Calculated properties

Q: What does r2SCAN give for LiBeF3 [Pnma, orthorhombic]?
A: The B0 is 117 GPa.

Task: estimate the PBE result for NaVF3 [Pnma].
Answer: calculated smallest valence-to-conduction band separation at the same k-point 1.15 eV

Task: estimate the r²SCAN+rVV10 result for K2O2 [Immm, orthorhombic].
Answer: formation energy from the elements -1.2 eV/atom
As measured, K2O2 (Cmce) has a formation enthalpy of -494.1 kJ/mol, or -1.28 eV/atom (298.15 K).

Q: What does r2SCAN give for RbGdCl4 [P-1, triclinic]?
A: The mass per unit volume is 3.59 g cm⁻³, the signed distance to the hull of all other phases (positive above) is 16 meV/atom and the cohesive energy of the solid is 4.19 eV/atom.

Task: estimate the r2SCAN result for cristobalite SiO2 [P41212, tetragonal].
Answer: rigidity modulus 42.6 GPa and modulus of elasticity in tension 65 GPa
In the lab, it shows a shear modulus of 39.1 GPa (single crystal, Brillouin scattering) and a Young's modulus of 65 GPa (low cristobalite, 296 K).

Task: estimate the r2SCAN result for RbNiAlF7 [P4mm, tetragonal].
Answer: total magnetic moment per atom 0.1 Bohr magnetons per atom

Task: estimate the r2SCAN result for PbRuO(BO3) [Pnma].
Answer: mass per unit volume 7.16 g cm⁻³, signed distance to the hull of all other phases (positive above) 65 meV/atom and cohesive energy of the solid 5.45 eV/atom

Task: estimate the r2SCAN result for VCrGeC [P63mc].
Answer: formation energy from the elements -0.3 eV/atom